First-principles data

ZnHgSSe [P222$_{1}$, orthorhombic] was studied in HSE06, where its lattice constant a equals 5.777 angstrom, its b-axis length equals 5.852 angstrom, its unit-cell edge length c equals 5.777 angstrom, its theoretical density equals 6.410 g/cm3, its mean nearest-neighbor separation equals 2.452 angstrom and its shortest interatomic contact equals 2.371 angstrom.

ZnBeTe$_{2}$ [Cm, monoclinic] was studied in DD-RSH-CAM, where its calculated energy band gap equals 2.75 eV.

Within OFR2, neutral molybdenum on the selenium site (Mo$_{\mathrm{Se}}$) (site 8 of 8) in Mo$_{2}$WTaSe$_{8}$ [Cm, monoclinic] (periodic cell with 24 atoms) is found to have a near-Fermi-level density of states (DOS, window half-width ≈ 0.4 eV) of 0.122 states/eV per atom.

A neutral gold monovacancy (V$_{\mathrm{Au}}$) in GaZnAuTi [Pmmm, orthorhombic] (periodic cell with 32 atoms) was studied in PBEsol, where its near-Fermi-level density of states (DOS, window half-width ≈ 0.4 eV) equals 0.642 states/eV per atom.

Within HSE06, AgIn$_{7}$ [P-6m2, hexagonal] is found to have a near-Fermi-level density of states (DOS, window half-width ≈ 0.4 eV) of 0.377 states/eV per atom.

Sn$_{3}$AlCu$_{4}$La$_{2}$ [C222, orthorhombic] was studied in r2SCAN, where its near-Fermi-level density of states (DOS, window half-width ≈ 0.4 eV) equals 0.374 states/eV per atom.

a (110)-oriented ordered W$_{0.5}$Mo$_{0.5}$Ge$_{2}$ surface [P4/mmm, tetragonal] (11.7 Å thick) was studied in r²SCAN+SOC, where its near-Fermi-level density of states (DOS, window half-width ≈ 0.2 eV) equals 0.568 states/eV per atom.

Within HSE06, a (0001)-oriented D019 PtCo$_{3}$ surface (8.2 Å thick) (remark: doubtful) is found to have a near-Fermi-level density of states (DOS, window half-width ≈ 0.2 eV) of 0.275 states/eV per atom and a spin polarisation in the vicinity of the Fermi level of -31.59 %.

Within r2SCAN, Pt substituting for Sn in α-Sn [Fd-3m] (1 in 32) (remark: doubtful) is found to have a ΔE$_{sub}$ of 0.50 eV.

Within HISS, a (010)-oriented double perovskite PtZnLa$_{2}$O$_{6}$ surface (8.6 Å thick) is found to have a calculated energy band gap of 2.49 eV.

Within HSE06, CaAu2Zn5 [Immm] is found to have a near-Fermi-level density of states (DOS, window half-width ≈ 0.2 eV) of 0.330 states/eV per atom.

Within r2SCAN, substitutional scandium (Sc$_{\mathrm{Ta}}$) in body-centered cubic tantalum (site fraction 1/32) is found to have a near-Fermi-level density of states (DOS, window half-width ≈ 0.4 eV) of 1.274 states/eV per atom.

CuCrS2 [R3m] was studied in r2SCAN, where its max. atomic spin moment m$_{s}$ equals 2.998 μ_B. Experiment gives it an ordered moment of 2.37 μB (for Cr, by neutron diffraction).

Within PET-OMat-S (machine-learned potential), α-gadolinium sesquisulfide is found to have a heat of formation of -2.10 eV atom⁻¹.

Pu$_{2}$O$_{2}$ICl [P4mm, tetragonal] was studied in PBEsol, where its max. atomic spin moment m$_{s}$ equals 4.332 μ_B.

Within rVV10, Tl$_{2}$LaRbBr$_{6}$ [R3, rhombohedral] (remark: doubtful: it relaxed to a cell whose proportions differ from the given one's by over 8%) is found to have a Hill shear modulus of 2.36 GPa, an E$_{VRH}$ of 6.64 GPa, an elastic tensor component C$_{11}$ of 24.36 GPa and an elastic tensor component C$_{12}$ of 19.39 GPa.